Simulation summary

DFT (LDA) run on VRb3CO8 (space group Cm), neutral point defect Va(O) (site 5 of 6), 26-atom cell finished: calculated largest energy gap near the Fermi level = 2.370 eV, calculated gap between the highest occupied and lowest unoccupied levels = 2.370 eV
DD-PBE0 run on Cd3SeTe2 (space group P-4m2) finished: calculated largest energy gap near the Fermi level = 1.273 eV, calculated gap between the highest occupied and lowest unoccupied levels = 1.273 eV
HSE06+D3(BJ) run on ordered GaTe0.25S0.75 (space group Cm), point defect Se(Te), 1 in 4 finished: calculated largest energy gap near the Fermi level = 1.996 eV, calculated gap between the highest occupied and lowest unoccupied levels = 1.996 eV
DFT (LDA) run on rock-salt NaCl (space group Fm-3m) finished: calculated largest energy gap near the Fermi level = 4.781 eV, calculated gap between the highest occupied and lowest unoccupied levels = 4.781 eV [experimental value: band gap 8.5 eV]
DFT-PBEsol run on BiSnSbTe4, neutral point defect Sn(Sb) in a sheet, 28-atom cell (remark: doubtful: the moment doesn't fit the electron count, so bands are partly filled on this k-mesh) finished: calculated largest energy gap near the Fermi level = 0.473 eV, calculated gap between the highest occupied and lowest unoccupied levels = 0.000 eV
HSE06+SOC run on NbSeBr3 (space group P2/c), neutral Nb vacancy, 40-atom cell finished: calculated largest energy gap near the Fermi level = 1.095 eV, calculated gap between the highest occupied and lowest unoccupied levels = 1.095 eV, net μ_spin per cell = 0.994 Bohr magnetons, maximum site-projected spin moment = 0.406 Bohr magnetons, largest single-atom μ_orb (magnitude) = 0.004 Bohr magnetons
DFT-HSE06 run on LiB6C (space group Amm2), Mg substituting for Li, 1 in 8 finished: calculated largest energy gap near the Fermi level = 1.706 eV, calculated gap between the highest occupied and lowest unoccupied levels = 0.000 eV
WC run on Na3AlF6 (space group P21/c), Ge substituting for Al, 1 in 4 finished: calculated largest energy gap near the Fermi level = 4.187 eV, calculated gap between the highest occupied and lowest unoccupied levels = 0.310 eV
DFT-HSE06 run on MgH4O2At2 (space group C2/m), neutral At vacancy, 36-atom cell finished: calculated largest energy gap near the Fermi level = 2.236 eV, calculated gap between the highest occupied and lowest unoccupied levels = 0.480 eV, net μ_spin per cell = 1 Bohr magnetons, maximum site-projected spin moment = 0.097 Bohr magnetons
DFT-r2SCAN run on Zn5CdMg2O8 (space group R3m), neutral point defect Cd(i), 48-atom cell finished: calculated largest energy gap near the Fermi level = 0.942 eV, calculated gap between the highest occupied and lowest unoccupied levels = 0.942 eV
DFT-HSE06 run on Si4C (space group C2), point defect P(Si) (site 4 of 5), 1 in 32 finished: calculated largest energy gap near the Fermi level = 0.948 eV, calculated gap between the highest occupied and lowest unoccupied levels = 0.000 eV [experimental value: Si0.8C0.2 (alloy, amorphous): band gap 2.0 eV (film, plasma-deposited from SiH4 and C2H4)]
DFT-PBEsol run on Pt5Ta4Ge5 (space group P1), point defect Bi(Ge) (9-fold site), 1 in 10 (remark: doubtful: it relaxed to a cell whose proportions differ from the given one's by over 8%) finished: calculated largest energy gap near the Fermi level = 1.032 eV, calculated gap between the highest occupied and lowest unoccupied levels = 0.000 eV